DFT results

Crystal  Space group  System  Functional  Remark  Result  lab value
zincblende boron nitride  -  -  PBEsol  -  G$_{H}$ 388.2 GPa; Hill-averaged Young's modulus 872.0 GPa; second-order elastic constant C$_{11}$ 792.2 GPa; second-order elastic constant C$_{12}$ 182.2 GPa; second-order elastic constant C$_{44}$ 456.2 GPa; Voigt-Reuss-Hill Poisson ratio ν$_{VRH}$ 0.123  shear modulus 409 GPa (cubic), Young's modulus 890 GPa (cubic), C11 820 GPa (cubic (c-BN)), C12 190 GPa (cubic, 298 K), C44 480 GPa, Poisson's ratio 0.12 (single crystal, dense-aggregate value from single-crystal elastic constants)
Bi2Te2Se  R-3m  sheet, 2 layers  PBE  -  directionally averaged hole effective mass (harmonic mean) 0.253 mₑ  -
Al3NPSb  Cm  (010) surface, 7.3 Å film  r2SCAN  -  ionization potential (IP) 5.20 eV  -
Ge3C  R3m  neutral C vacancy, 28-atom cell  GFN1-xTB (tight binding)  -  DOS near E$_{F}$ (about ±0.4 eV) 0.244 states/eV per atom  -
ordered Hf$_{0.25}$Ti$_{0.75}$O$_{2}$  P-4m2, tetragonal  titanium-site niobium (site 2 of 2), 16.7% Nb  PBE  doubtful  total magnetization of the cell 0.249 Bohr magnetons; maximum spin magnetic moment on a single atom 0.061 Bohr magnetons  -
CaMn2Ge2  I4/mmm  (100) surface, 7.9 Å film  PBEsol  -  E$_{surf}$ 1.62 J/m²  -
CsRbSnBr$_{3}$I$_{3}$  C2, monoclinic  -  PBEsol+D3(BJ)  doubtful: it includes the strain energy of another functional's geometry  ΔE$_{f}$ -1.43 eV per atom  -
InScAlN$_{3}$  P3m1, trigonal  nitrogen-site oxygen (next to 3 In and 3 Sc), 16.7% O  PBEsol  doubtful  total magnetization of the cell 0.273 Bohr magnetons; maximum spin magnetic moment on a single atom 0.070 Bohr magnetons  -